First-principles data

crystal	space group	system	functional	remark	result	measured
AuMg₄PdPt₂	R3̄m	Au_Pt×, 32 atoms per supercell, pure elements as reference	DFT (r2SCAN)	-	formation energy 0.59 eV	-
Pb₄S₇SeSn₄	Pm	Va_S× (site 7 of 7), 32 atoms per supercell, pure elements as reference	AM05	doubtful: it includes the strain energy of another functional's geometry	formation energy 2.02 eV	-
CdHgSe₂	C2/c	-	DFT (PBEsol)	-	electron effective mass m* 0.55 m_e	-
hexagonal zirconium monoxide	-	In_Zr (6-fold site), 1/18 substitution	hybrid DFT (HSE06)	-	electronic DOS in a window of about ±0.4 eV centered on the Fermi energy 0.146 states/eV per atom	-
PdV2S2Se4	C2/m	sheet, 1 layer	rVV10	-	electronic DOS in a window of about ±0.2 eV centered on the Fermi energy 0.267 states/eV per atom	-
molybdenum(VI) dichloride dioxide	-	H_O (site 2 of 2) in a sheet, 1/8 substitution	HSEsol	-	E_vac − E_CBM 5.64 eV	-
Cl₆PdTl₂(110) slab	Fm3̄m	13.7-Å-thick slab	rev-vdW-DF2	-	ionization potential (IP) 7.34 eV	-
I₆NbV	P3̄1m	Va_I×, 24-atom simulation cell	r²SCAN0	doubtful	calculated largest gap near E_F 1.583 eV; calculated HOMO-LUMO gap 1.583 eV	-
Ag₂CuMg	Fm3̄m	-	DFT (PBEsol)	-	mean atomic volume 15.6 A^3/atom	-
Ni₂Si₃Zr₂	P2₁/m	Ti_Zr (9-fold site), 1/8 substitution	DFT (PBEsol)	-	energy of substitution 0.97 eV	-
AlB2-type BaGa₂	-	-	hybrid DFT (HSE06)	-	electronic DOS in a window of about ±0.4 eV centered on the Fermi energy 0.435 states/eV per atom	-
HfS₂SnTe₂	P3̄m1	Sn_Te×, 24 atoms per supercell, pure elements as reference	optB88-vdW	doubtful: it includes the strain energy of another functional's geometry	formation energy 2.02 eV	-
Co₂TaTi(110) slab	P4/mmm	6.0-Å-thick slab	hybrid DFT (HSE06)	-	E_vac − E_F 4.32 eV	-
Cs2PdS2	Immm	-	hybrid DFT (HSE06)	-	calculated bandgap 2.23 eV	-
Cu₂Ge₂Mg₂Y(112̄0) slab	R3̄m	8.4-Å-thick slab	DFT (r2SCAN)	-	E_surf 1.13 J/m^2	-
delafossite ScCuO2	R-3m	Te substituting for Sc, 1 in 7	TM	-	calculated largest gap near E_F 0.728 eV; calculated HOMO-LUMO gap 0.325 eV	undoped ScCuO2 (3-layer polytype, R-3m): optical gap 3.88 eV (powder, UV-vis absorption spectra)